Crystal & Symmetry & System & lab value & Theory & Remark & Result \\
\hline
zinc aluminate & Cmcm, no. 63 & - & ZnAl2O4 (Fd-3m): volume 9.44 Å³/atom (diffraction) & HISS & - & V/N 8.5 Å³/atom \\
RuAsTe & P21/c & +5.4% shear strain between [100] and [010] & - & RS-DDH & - & computed E$_{gap}$ 1.24 eV \\
MgTa$_3$C & Pm-3m, no. 221 & - & - & GGA-PBEsol & - & minimum optical phonon frequency ω$_{min}$ at the Γ point (imaginary modes negative) 97.19 cm⁻¹ \\
CoAuSn$_4$ & P4/mmm, no. 123 & - & - & r2SCAN meta-GGA & - & formation energy 0.02 eV per atom \\
LaYCu$_2$In$_6$ & Amm2, no. 38 & - & - & HISS+SOC & - & density of states within about 0.4 eV of the Fermi energy 0.213 states/eV per atom; alloy formation enthalpy from the I4mm parent compounds LaCuIn$_3$ and YCuIn$_3$ 3.584 meV per atom \\
LaZrNi$_2$Ge$_2$ & P-3m1, no. 164 & - & - & HSE06 hybrid DFT & - & density of states within about 0.2 eV of the Fermi energy 0.350 states/eV per atom \\
ordered Mg$_{0.4}$Cd$_{0.4}$Hg$_{0.2}$Te & R3m, no. 160 & -3.6% biaxial strain in the (0001) plane, other dimensions held & - & HSE06 hybrid DFT & - & minimum optical phonon frequency ω$_{min}$ at the Γ point (imaginary modes negative) 17.18 cm⁻¹ \\
silicon & Cmmm, no. 65 & - & Si (diamond, Fd-3m): band gap 1.14 eV & AM05 & - & computed E$_{gap}$ 0.00 eV \\
LaZnAl & Imm2, no. 44 & - & - & GGA-PBEsol & - & V/N 22.2 Å³/atom \\
ZrGaAl2 & I4/mmm & at 10 GPa & - & r2SCAN meta-GGA & - & density of states within about 0.2 eV of the Fermi energy 0.276 states/eV per atom; average band velocity magnitude at E$_F$ 7.325 10⁵ m/s \\
Ca$_6$Al$_2$C & C2/m, no. 12 & - & - & r2SCAN meta-GGA & - & density of states within about 0.2 eV of the Fermi energy 1.093 states/eV per atom \\
Al$_3$P$_2$As & I-4m2, no. 119 & +1% biaxial strain in the (001) plane & - & PET-OMAD-S+D3(BJ) (machine-learned potential) & - & elastic strain energy 1.384 meV per atom; average in-plane normal stress (+ tensile, − compressive) 1.058 GPa \\
CaAg$_2$S$_2$ & P-3m1, no. 164 & - & - & GGA-PBEsol & doubtful & ε$_s$ 15.7 \\
lead antimonate & C2/m, no. 12 & - & - & SevenNet-0 (machine-learned potential) & - & minimum optical phonon frequency ω$_{min}$ at the Γ point (imaginary modes negative) 54.73 cm⁻¹ \\
MgZn4Se2Te3 & I-4m2 & -2.4% uniaxial strain along [001] & - & SevenNet-l3i5 (machine-learned potential) & - & elastic strain energy 1.325 meV per atom; uniaxial tensile stress (negative in compression) -0.606 GPa \\
MoNi$_2$P$_2$ & P-3m1, no. 164 & - & - & MACE-MPA-0 (machine-learned potential) & - & B$_0$ 168 GPa \\
MoZr$_2$TiN$_4$ & Pmm2, no. 25 & - & - & r2SCAN meta-GGA & - & density of states within about 0.2 eV of the Fermi energy 0.405 states/eV per atom \\
Ti$_6$AlSn & P4/mmm, no. 123 & - & - & GGA-PBEsol & without LO-TO splitting & ω$_{max}$(Γ) 303 cm⁻¹ \\
Y$_2$Sc$_3$In$_2$N$_7$ & R3m, no. 160 & -4.5% biaxial strain in the (0001) plane & - & r2SCAN+D3(BJ) & - & elastic strain energy 76.76 meV per atom; average in-plane normal stress (+ tensile, − compressive) -23.37 GPa \\
In$_3$AlAs$_3$N & R3m, no. 160 & - & - & rVV10 & - & density of states within about 0.2 eV of the Fermi energy 0.086 states/eV per atom \\
CaCu$_2$SiSe$_4$ & I-42m, no. 121 & - & - & r2SCAN+D4 & - & conduction-band effective mass 0.18 m_0 \\
YScIn2N4 & R-3m & - & - & GGA-PBEsol & - & Debye temperature Θ$_D$ from the average sound velocity 533.1 K \\
Cd2Zn2SSe3 & R3m & - & - & r2SCAN meta-GGA & - & lattice constant a 4.102 Å; cell length c 40.91 Å; crystal density 5.220 g/cm^3; mean nearest-neighbor separation 2.498 Å \\
Li2ReBr5Cl & P1 & - & - & r2SCAN+rVV10 & not the ground state & computed E$_{gap}$ 1.58 eV \\